Computed values

Crystal	Symmetry	System	Functional	Remark	top zone-centre optical mode [cm⁻¹]	measured
C2H3AgClN	P21/m	at 6 GPa	rVV10	without LO-TO splitting	3055	-
orthorhombic In₄P₃Sb	Pmm2, orthorhombic	-	LDA	without LO-TO splitting	327	-
β-cristobalite SiO2	I-42d	+4.5% biaxial strain in the (110) plane	HSE06	without LO-TO splitting	1173	unstrained SiO2 (P42/mnm): highest zone-centre phonon = 966.2 cm⁻¹ (Raman)
rhombohedral Al₂TeS	R3m, rhombohedral	with the lattice vectors of Ga₂TeS	PBEsol	without LO-TO splitting	320	-
hexagonal NbAl₂	P6/mmm, hexagonal	-	r2SCAN	without LO-TO splitting	394	-
BaAu2P4	I4/mmm	-	PBEsol	without LO-TO splitting	445	-
Sc3TaO7	C2221	-	r2SCAN	without LO-TO splitting	948	-
hexagonal LaCu₂Ga₃	P6/mmm, hexagonal	(101̄0) biaxial strain, ε_∥ = +1.6%, ε_⊥ = 0	PET-OMat-S (machine-learned potential)	without LO-TO splitting	216	-
orthorhombic CoPt₃Si₈	Cmmm, orthorhombic	-	HSE06	without LO-TO splitting	429	-
trigonal In₅GaP₅As	P3m1, trigonal	-	MACE-MPA-0 (machine-learned potential)	without LO-TO splitting	334	-
monoclinic Sr₅MgS₆	C2/m, monoclinic	[010] axis strained by +2.4%, remaining dimensions unchanged	PET-OMat-S (machine-learned potential)	without LO-TO splitting	250	-
orthorhombic BeCdSe₂	Pmn2₁, orthorhombic	-	HSE06	without LO-TO splitting	520	-